Compound	Space group	Case	Theory	Remark	Result	experiment
orthorhombic sodium palladium oxide (Na2PdO2)	Cmc2_1, #36	-	PBEsol	-	mean electronic dielectric constant ε∞ 4.517; static refractive index n(0) averaged over directions 2.125	-
Be2SiCN4	I212121	-	PBEsol	-	mean electronic dielectric constant ε∞ 4.734; static refractive index n(0) averaged over directions 2.176	-
monoclinic Sr2TlInCl2Br4	Pm, #6	-	PBEsol	-	mean electronic dielectric constant ε∞ 3.832; static refractive index n(0) averaged over directions 1.958	-
NaBaAs	F-43m	-	PBEsol	doubtful	mean electronic dielectric constant ε∞ 6.918; static refractive index n(0) averaged over directions 2.630	-
monoclinic cesium rubidium telluride (CsRb7Te4)	Pm, #6	-	r2SCAN+D3(BJ)	-	mean electronic dielectric constant ε∞ 3.663; static refractive index n(0) averaged over directions 1.914	-
rhombohedral lanthanum indium oxide (LaInO3)	R-3c, #167	-	r2SCAN+D4	-	mean electronic dielectric constant ε∞ 4.490; static refractive index n(0) averaged over directions 2.119; ne − no -0.118	-
tetragonal lithium cadmium tin sulfide (Li2CdSnS4)	I-42m, #121	biaxial ε∥ = -1.5%, (001) plane	r2SCAN+D3(BJ)	-	mean electronic dielectric constant ε∞ 4.665; static refractive index n(0) averaged over directions 2.160; ne − no -0.077	-
orthorhombic cesium gold titanium sulfide (Cs2Au2TiS4)	C222, #21	-	PBEsol	-	mean electronic dielectric constant ε∞ 6.286; static refractive index n(0) averaged over directions 2.507	-
orthorhombic scandium copper selenide (ScCuSe2)	Pnma, #62	-	PBEsol	doubtful	mean electronic dielectric constant ε∞ 12.35; average lattice thermal conductivity at 300 K 1.782 W/m-K; direction-averaged lattice contribution to the thermal conductivity at 300 K with every element isotopically pure 1.789 W/m-K; static refractive index n(0) averaged over directions 3.514	-
wolframite-type ScNbO4	P2/c	-	AK13	-	mean electronic dielectric constant ε∞ 5.023; static refractive index n(0) averaged over directions 2.241	-
triclinic CsVOBrCl3	P1, #1	ε_biax = +2% in the (100) plane, all other strains zero	PBEsol	doubtful	mean electronic dielectric constant ε∞ 3.510; static refractive index n(0) averaged over directions 1.873	-
Li2ZnThTe4	P2/m	-	r2SCAN	doubtful	mean electronic dielectric constant ε∞ 8.803; static refractive index n(0) averaged over directions 2.967	-
CaMgAgAlS4	I-4	-	LDA	-	mean electronic dielectric constant ε∞ 4.924; static refractive index n(0) averaged over directions 2.219; ne − no -0.104	-
orthorhombic In2SiGeO7	Imma, #74	-	HLE16	-	mean electronic dielectric constant ε∞ 3.812; static refractive index n(0) averaged over directions 1.952	-
RbMgAs	P4/nmm	-	PBEsol	doubtful	mean electronic dielectric constant ε∞ 7.112; average lattice thermal conductivity at 300 K 2.991 W/m-K; lattice contribution to the thermal conductivity normal to the c axis at 300 K 3.892 W/m-K; lattice thermal conductivity in the c direction at 300 K 1.188 W/m-K; direction-averaged lattice contribution to the thermal conductivity at 300 K with every element isotopically pure 3.047 W/m-K; static refractive index n(0) averaged over directions 2.667	-
HfRhP	F-43m	-	r2SCAN	doubtful	mean electronic dielectric constant ε∞ 14.60; static refractive index n(0) averaged over directions 3.821	-
tetragonal beryllium zinc sulfide (BeZn4S5)	I-4m2, #119	biaxial ε∥ = +1.2%, (001) plane	r2SCAN+D3(BJ)	-	mean electronic dielectric constant ε∞ 5.334; static refractive index n(0) averaged over directions 2.309; ne − no -0.006	-
InGaAlBAs4	I-4	on the lattice of InGaAlBP4	SOGGA	doubtful	mean electronic dielectric constant ε∞ 12.23; static refractive index n(0) averaged over directions 3.497	-
triclinic AsP3O4F4	P1, #1	-	r2SCAN+D3(BJ)	doubtful: it relaxed to a cell whose proportions differ from the given one's by over 8%	mean electronic dielectric constant ε∞ 2.687; static refractive index n(0) averaged over directions 1.639	-
tetragonal strontium lead chloride (SrPbCl4)	P4/mmm, #123	same cell size and shape as BaPbCl4	r2SCAN	-	mean electronic dielectric constant ε∞ 3.365; static refractive index n(0) averaged over directions 1.835; ne − no -0.033	-
monoclinic K4SnGeSe2Te2	Pm, #6	-	PBEsol	-	mean electronic dielectric constant ε∞ 6.836; static refractive index n(0) averaged over directions 2.615	-
CaZrSiGeO7	P1	-	N12	-	mean electronic dielectric constant ε∞ 3.374; static refractive index n(0) averaged over directions 1.837	-
β-Si3N4	-	[0001], [1-100] shear strain component = +3.38%	r2SCAN+D3(BJ)	-	mean electronic dielectric constant ε∞ 4.010; static refractive index n(0) averaged over directions 2.002	unstrained Si3N4 (P63/m): electronic permittivity 4; unstrained Si3N4 (β, P63/m): refractive index 2.05 (at 589 nm, least principal value)
tetragonal intermetallic Na2BaSrBi2	P-4m2, #115	-	PBEsol	doubtful	mean electronic dielectric constant ε∞ 7.977; static refractive index n(0) averaged over directions 2.824	-